Calculated properties

* Al3P2As in P3m1, -0.75% uniaxial strain along [0001]: SevenNet-0 (machine-learned potential) volume 21.6 Å^3/atom
* beta-Si3N4 in P63/m, +1% biaxial strain in the (11-20) plane: PET-OMAD-S+D3(BJ) (machine-learned potential) volume 10.5 Å^3/atom [measured: unstrained Si3N4 (P63/m): volume 10.39 Å³/atom (150 K, diffraction)]
* super-Cmcm InSb, +0.8% uniaxial strain along [001]: PBEsol volume 27.2 Å^3/atom [measured: unstrained InSb (F-43m): volume 34.12 Å³/atom (diffraction)]
* FeB in Pnma, -0.5% biaxial strain in the (001) plane: MACE-MPA-0 (machine-learned potential) volume 7.8 Å^3/atom [measured: unstrained FeB (Pnma): volume 8.23 Å³/atom (300 K, diffraction)]
* Ni3SnPbS2 in R-3m, +3% biaxial strain in the (0001) plane: PET-MAD-S 1.6 (machine-learned potential) volume 17.5 Å^3/atom
* PbLi₂GeTe₄ in I4̄: PBEsol volume 34.0 Å^3/atom
* Sb₂S₂Te in I4/mmm: PBE volume 25.8 Å^3/atom
* CuNaI₂ in R3̄m: PET-OMAD-S (machine-learned potential) volume 26.7 Å^3/atom
* InTe in P6₃/mmc, -0.8% uniaxial strain along [11-20]: CHGNet 0.3.0+D3(BJ) (machine-learned potential) volume 35.0 Å^3/atom [measured: unstrained InTe (Fm-3m): volume 29.22 Å³/atom (diffraction)]
* rock-salt SnSe in Fm-3m: LDA volume 26.4 Å^3/atom [measured: volume 27.27 Å³/atom (diffraction)]
* wurtzite SiC: MACE-MPA-0 (machine-learned potential) volume 10.6 Å^3/atom [measured: volume 10.34 Å³/atom (diffraction)]
* TaRuBa₂O₆ in P4/mmm: SevenNet-l3i5 (machine-learned potential) volume 13.8 Å^3/atom